* ZrSn₂SiO₈ (No. 35): rSCAN computed band gap 2.67 eV
* Fe₂SnPb (No. 44): PBEsol+DMFT computed band gap 0.00 eV
* LiScPtSi (No. 216), -2% biaxial strain in the (001) plane: DSH computed band gap 1.30 eV
* Y6MoO12 (R-3), +1.5% uniaxial strain along [11-20]: r2SCAN meta-GGA computed band gap 2.64 eV
* Si₇C (No. 121): GLLB-SC computed band gap 0.80 eV
* ScZrRuPt (No. 216), +2% biaxial strain in the (001) plane: MS2 computed band gap 0.00 eV
* C₂H₆Zn (No. 14): HSE06+D3 computed band gap 5.60 eV
* K₂SnZn₂Te₄ (No. 12): HISS computed band gap 1.15 eV
* ZnCN2 (R-3m): DFT (PBEsol) computed band gap 1.99 eV; vs measured: ZnCN2 (I-42d): band gap = 4.32 eV (indirect gap)
* La₂W₄SiGe₃C₂ (No. 107): HISS computed band gap 0.00 eV
* RbBr (No. 194): HSE06 hybrid DFT computed band gap 5.11 eV; vs measured: RbBr (rocksalt, Fm-3m): band gap = 7.4 eV
* Ge₅C₃ (No. 115): HISS computed band gap 0.00 eV
* SrAlPt₂Ga₄ (No. 38), on the lattice of SrMgPt2Ga4: HSE06 hybrid DFT computed band gap 0.00 eV
* MgHg₄SeTe₄ (No. 44), at 1 GPa: LC-ωPBE computed band gap 4.74 eV
* TaNbC (No. 69): DFT (PBEsol) computed band gap 0.00 eV
* InGa5Sb6 (R3), -2% biaxial strain in the (0001) plane: GW (G0W0@r2SCAN) computed band gap 0.72 eV
* Ca3MgO4 (Cmmm): HSE06 hybrid DFT computed band gap 5.61 eV
* HfZrW₂Ge₂ (No. 107): optB88-vdW computed band gap 0.00 eV
* Cd₂HgS₃ (No. 156): SCAN computed band gap 0.67 eV
* Y₃Fe₂Zn (No. 123): DFT (PBEsol) (remark: doubtful: it relaxed to a cell whose proportions differ from the given one's by over 8%) computed band gap 0.00 eV
* AgCu₈ (No. 139), +1.6% biaxial strain in the (001) plane: HSE06 hybrid DFT computed band gap 0.00 eV
* ScHfAg₄ (No. 123): HSE06 hybrid DFT computed band gap 0.00 eV
* CdZnSeTe (I212121), at 2 GPa: DD-r2SCANH computed band gap 1.96 eV
* α-Li₂O: PBEsol+D3 computed band gap 4.98 eV; vs measured: band gap = 8.0 eV
* CuAlSe2 (P42/m): HSE06+D3(BJ) computed band gap 3.38 eV; vs measured: CuAlSe2 (I-42d): band gap = 2.67 eV (direct)
* Y₃NiGa₃Si₂ (No. 189): PBEsol+DMFT computed band gap 0.00 eV
* MgPtCuIn (No. 216): r2SCAN meta-GGA computed band gap 0.00 eV
* Ta2CSeTe (Cm): rVV10 computed band gap 0.00 eV
* Hf2N2Te (Immm): HSE03 computed band gap 1.25 eV
* Mg₂SnGeSe₆ (No. 146): HSE06 hybrid DFT computed band gap 0.68 eV
* CaRuAl₂ (No. 123): DFT (PBEsol) computed band gap 0.00 eV
* BaO (No. 194), at 4 GPa: HSE06 hybrid DFT computed band gap 3.42 eV; vs measured: BaO (NaCl structure, Fm-3m) at ambient pressure: band gap = 3.98 eV (2 K, direct, at X)